First-principles data

* monoclinic BaTe2F10 (space group C2/c): PBEsol ΔSCF, scaled to measurement estimated energy of Ce³⁺'s lowest 4f-5d absorption 4.82 eV